Calculated properties

Q: What does r²SCAN give for a Ni substitutional on Cr (Ni_Cr) in CuAlCr4S8 (space group I-4m2) (substituted fraction x = 1/8) (remark: doubtful: it includes the strain energy of another functional's geometry)?
A: The substitution energy is 2.0 eV.

Q: What does GGA-PBEsol give for Se substituting for Sb (next to 1 Al and 3 In) in In2AlAsSb2 (space group P3m1) (1 in 8)?
A: The substitution energy is -0.5 eV.

As measured, bulk Li2GeO3 (Cmc21) has an optical gap of 6.0 eV.
Task: estimate the PBE+D3(BJ) result for the lithium metagermanate (100) surface (space group Cmc21) (thickness t = 14.5 Å).
Answer: theoretical band gap 3.9 eV

Task: estimate the LDA result for a nanosheet of Y2BNBr2 (space group Cm) (N = 2 layers) (remark: doubtful).
Answer: WF 4.9 eV

Task: estimate the WC result for a nanosheet of Ga2SeS.
Answer: theoretical band gap 2.0 eV

Q: What does GGA-PBE give for a neutral Ir vacancy (V_Ir) in IrCu2 (space group P-3m1) (-1.5% biaxial strain in the (0001) plane (cubic {111}), 27-atom supercell)?
A: The average outward breathing displacement of the defect's nearest neighbours is -0.032 Å and the greatest distance moved by any host atom is 0.060 Å.

Task: estimate the PET-OMAD-S (machine-learned potential) result for the (010) surface of HfZr2CN2 (space group Imm2) (4.6 Å film).
Answer: specific surface energy 1.6 J/m2

Q: What does MS2 give for D03 AlV3?
A: The D(E) averaged from about 0.4 eV below to about 0.4 eV above EF is 1.025 states/eV per atom.

Q: What does r²SCAN give for the In2PSb (11-20) surface (space group R3m) (thickness t = 4.4 Å)?
A: The theoretical band gap is 1.8 eV.

Q: What does PET-OMat-S (machine-learned potential) give for MnZrO3 (space group R3c) (remark: not the ground state)?
A: The volume per atom is 13 Å^3/atom.

Task: estimate the PBE+D3 result for a neutral S vacancy (V_S) (next to 3 Cu) in a sheet of CuAl2S4 (28 atoms/cell) (remark: doubtful).
Answer: WF 6.2 eV

In the lab, Ti (P63/mmc) shows a mean surface energy of 1.7 J/m².
Q: What does GGA-PBEsol give for the fcc titanium (110) surface (thickness t = 12.9 Å)?
A: The specific surface energy is 2.1 J/m2.

Task: estimate the HSE result for the LiMgH3 (11-20) surface (space group R3c) (thickness t = 5.0 Å).
Answer: theoretical band gap 4.0 eV

Task: estimate the PBE+D3(BJ) result for a neutral S vacancy (site 3 of 3) in WVS3Se (space group P3m1) (24-atom cell, from the pure elements).
Answer: energy of formation 3.6 eV

Task: estimate the GGA-PBEsol result for a S substitutional on N (S_N) (site 3 of 5) in Nb3MoCrN5 (space group P3m1) (dopant: S, 5%).
Answer: a-axis lattice constant 2.902 Å, c-axis length 14.01 Å, average bond length at the dopant site (6 nearest neighbors) 2.312 Å and relative change in mean atomic volume 2.238 %

Q: What does LDA give for WSO2 (space group P4/mmm)?
A: The volume per atom is 17 Å^3/atom.